r2SCAN meta-GGA predicts that a (100) slab of NiCo2Ta (I-4m2) (5.4 Å thick layer) has a net magnetic moment μ of 0.7 μ_B/atom.
HSE06 hybrid DFT predicts that a (110) slab of NiPt2Co (Pmm2) (6.5 Å thick layer) (remark: doubtful: the cells may be in different spin or electronic states, so their differences needn't come from the stated change) has a net magnetic moment μ of 1.0 μ_B/atom.
DFT-LDA gives a (010) slab of NiFeTi4 (Cmmm) (14.3 Å thick layer) a net magnetic moment μ of 0.0 μ_B/atom.
r²SCAN+rVV10 gives a (0001) slab of Cu2Ni2Co (P-3m1) (10.2 Å thick layer) a net magnetic moment μ of 0.6 μ_B/atom.
OFR2 gives GaNiPt4 (Cmmm) a net magnetic moment μ of 0.2 μ_B/atom.
r2SCAN meta-GGA predicts that Ga4CuCo5 (P4/mmm) (remark: doubtful) has a net magnetic moment μ of 0.2 μ_B/atom.
DFT (PBEsol) gives a (11-20) slab of NiCo4Fe (P3m1) (7.4 Å thick layer) a net magnetic moment μ of 1.7 μ_B/atom.
vdW-DF2 predicts that an atomically thin sheet of ReTl2Br6 (C2/m) (layer count 1) (remark: not the ground state) has a net magnetic moment μ of 0.3 μ_B/atom.
HSE06 hybrid DFT predicts that MnFeCo3NiPd2 (C2/m) has a net magnetic moment μ of 1.9 μ_B/atom.
DFT (PBEsol) predicts that Co7Cu3 (Amm2) has a net magnetic moment μ of 1.1 μ_B/atom.
MS-PBEl predicts that a (110) film of Ir2Co (about 9 Å thick ({100} on the underlying cubic axes), with Rh for the outermost Co) has a net magnetic moment μ of 0.3 μ_B/atom.
r²SCAN+SOC gives Fe8Pt (I4/mmm) a net magnetic moment μ of 2.4 μ_B/atom.
DFT-LDA gives Al5CrV3 (Imm2) a net magnetic moment μ of 0.0 μ_B/atom.
DFT (PBEsol) gives Fe2Co5PtNi4 (P-1) a net magnetic moment μ of 1.3 μ_B/atom.
HSE06 hybrid DFT predicts that PtCo2CuAl4 (I4/mmm) has a net magnetic moment μ of 0.3 μ_B/atom.
HSE06 hybrid DFT predicts that NiBa3S4 (R-3c) has a net magnetic moment μ of 0.2 μ_B/atom.
DFT-LDA gives a (111) film of V (about 8 Å thick, with Ti for the outermost V) a net magnetic moment μ of 0.0 μ_B/atom.
DFT (PBEsol) predicts that a (0001) slab of hexagonal Gd2O3 (11.7 Å thick layer) has a net magnetic moment μ of 2.8 μ_B/atom.
r2SCAN meta-GGA predicts that a (010) slab of Li3SbNi2O6 (C2/m) (8.9 Å thick layer) has a net magnetic moment μ of 0.3 μ_B/atom.
DFT (PBEsol) gives GeCr2VS6 (R3) a net magnetic moment μ of 0.7 μ_B/atom.
r2SCAN meta-GGA predicts that the (110) surface of CoPt2Ni4 (C2/m) (10.0 Å film) has a net magnetic moment μ of 0.8 μ_B/atom.
r2SCAN meta-GGA predicts that UZr3S4Se4 (Pm) has a net magnetic moment μ of 0.2 μ_B/atom.
optB88-vdW gives Fe2AlB2 (Cmmm) a net magnetic moment μ of 0.5 μ_B/atom. As measured, it has a saturation moment per atom of 0.5 μB (orthorhombic AlFe2B2 type, powder, SQUID magnetometry).
DFT (PBEsol) gives Fe4ZrGe2 (P42/mnm) a net magnetic moment μ of 0.5 μ_B/atom.
DFT (PBEsol) predicts that the (11-20) surface of RuCoNi2 (R-3m) (7.6 Å film) has a net magnetic moment μ of 0.7 μ_B/atom.
DFT (PBEsol) gives InNi8 (I4/mmm) a net magnetic moment μ of 0.3 μ_B/atom.
DFT (PBEsol) gives a (100) slab of IrFeLaSi2 (I-4m2) (6.1 Å thick layer) (remark: doubtful) a net magnetic moment μ of 0.2 μ_B/atom.
N12 gives a (100) slab of Mn2LaSiN (Cmcm) (3.8 Å thick layer) (remark: not the ground state) a net magnetic moment μ of 0.8 μ_B/atom.
DFT (PBEsol) gives a (100)-oriented slab of IrB (about 8 Å thick, with cobalt in place of the outermost iridium) a net magnetic moment μ of 0.1 μ_B/atom.
DFT (PBEsol) gives Ru2CoIr12 (I4/m) a net magnetic moment μ of 0.1 μ_B/atom.
HSE06 hybrid DFT predicts that the (010) surface of MnFe4Ni (Amm2) (5.7 Å film) has a net magnetic moment μ of 2.8 μ_B/atom.
optPBE-vdW predicts that a (100) slab of Co3Mo (Pmmn) (6.0 Å thick layer) has a net magnetic moment μ of 0.5 μ_B/atom.